Crystal  Space group  Case  experiment  Functional  Result
NaLaNiCuAs2  P-6m2, no. 187  (0001)-plane biaxial strain: +1.6%, cell clamped out of plane  -  HSE06 hybrid DFT  near-Fermi-level density of states (DOS, window half-width ≈ 0.4 eV) 0.321 states/eV per atom; strain-induced change in total energy 6.593 meV atom⁻¹; average in-plane normal stress (+ tensile, − compressive) 3.097 GPa
V11Mo  Immm, no. 71  +1.5% strain applied along the [010] axis  -  r2SCAN+SOC  near-Fermi-level density of states (DOS, window half-width ≈ 0.4 eV) 1.485 states/eV per atom
Co3Ir2Si5  C2/m, no. 12  -  -  r2SCAN meta-GGA  formation enthalpy -0.31 eV atom⁻¹
In2AlGaSe6  R3m, no. 160  -1.5% strain applied along the [11-20] axis  -  rev-vdW-DF2  electron effective mass m* 0.11 m₀
Li2PbNb2O7  I4/mmm, no. 139  -  -  DFT-LDA  calculated electronic band gap 1.52 eV
LaOH  R-3m  -  -  MACE-MPA-0 (machine-learned potential)  formation enthalpy -2.36 eV atom⁻¹
TaNi3  P2_1/m, no. 11  -  TaNi3 (Pmmn): volume 12.22 Å³/atom (diffraction)  r2SCAN meta-GGA  mean atomic volume 12.0 A^3/atom
Pt5PdCo6  Immm, no. 71  (001)-plane biaxial strain: +2.4%, cell clamped out of plane  -  EAM (force field)  average in-plane normal stress (+ tensile, − compressive) 10.89 GPa
SnReS4  P2/m  -  -  DFT-LDA  near-Fermi-level density of states (DOS, window half-width ≈ 0.2 eV) 0.642 states/eV per atom
Ga9In3N2  P-3m1  -  -  HSE06 hybrid DFT  formation enthalpy 0.21 eV atom⁻¹
Rb2TeO2F4  I4/m, no. 87  -0.75% strain applied along the [100] axis  -  evGW@r2SCAN  absorption edge at α = 10 μm⁻¹ 9.420 eV; reflectance R at λ = 589 nm 2.883 %; n(589 nm) 1.409; k (589 nm) 0.000; n(193 nm) 1.468; k (193 nm) 0.000
Pb6Sn4Se4TeS5  Pm, no. 6  -  -  PET-MAD-S 1.6 (machine-learned potential)  formation enthalpy -0.56 eV atom⁻¹